Simulation summary

## Tm2Ta2C3 (C2/m)
r²SCAN results
V/N: 14.9 Å^3/atom

## Ho4Ir7Ge6 (Im-3m)
r²SCAN results
V/N: 17.0 Å^3/atom

## ScPdP (Pnma)
r²SCAN results
V/N: 15.8 Å^3/atom

## wurtzite-stannite Cu2ZnGeS4 (Pmn21)
r2SCAN+rVV10 results
V/N: 18.3 Å^3/atom

## Ti2In (I4/mmm)
r²SCAN results
V/N: 18.6 Å^3/atom

## Hg4ZnS5 (R3m)
r²SCAN results
V/N: 24.7 Å^3/atom

## Ag2BeSnS4 (I-42m)
r²SCAN results
V/N: 21.1 Å^3/atom

## Ti3Cu4Ga4 (Immm)
r²SCAN results
V/N: 14.2 Å^3/atom

## Gd5C2Cl9 (P21/c)
r²SCAN results
V/N: 26.6 Å^3/atom

## CsLaSe2 (R-3m)
r²SCAN results
V/N: 36.5 Å^3/atom

## BaAg2SnSe4 (Ama2)
r²SCAN results
V/N: 29.3 Å^3/atom
experiment: BaAg2SnSe4 (I222): volume 27.81 Å³/atom (298 K, diffraction)

## SbSiTe3 (R-3)
PBEsol results
V/N: 31.2 Å^3/atom

## Lu2V2O7 (I-4m2)
PBEsol results
V/N: 11.1 Å^3/atom

## Na2Pt(OH)6 (P-3)
r2SCAN+rVV10 results
V/N: 8.7 Å^3/atom
experiment: volume 9.33 Å³/atom (diffraction)

## Hf2VFeAl2 (Amm2)
r²SCAN results
V/N: 16.3 Å^3/atom

## FeSi (Pm-3m)
r²SCAN results
V/N: 10.1 Å^3/atom

## ZnN2H4Te (P21)
r2SCAN+D4 results
V/N: 12.9 Å^3/atom
experiment: volume 13.15 Å³/atom (293 K, diffraction)

## AgZn2BO4 (Pmn21), spin polarisation off
r2SCANh results
V/N: 10.4 Å^3/atom

## Cu2MgSiSeS3 (Cm)
HSE06 results
V/N: 19.7 Å^3/atom

## FeV2O6 (P-1)
r2SCAN+U results
V/N: 11.2 Å^3/atom

## Y3ThN4 (Cmmm)
r²SCAN results
V/N: 15.4 Å^3/atom

## Cd2AsI (I-42d)
r2SCAN+rVV10 results
V/N: 33.3 Å^3/atom

## Bi3ScMo2O12 (C2/c)
r²SCAN results
V/N: 14.1 Å^3/atom

## In4As3S (I-42m)
r2SCAN+rVV10 results
V/N: 28.6 Å^3/atom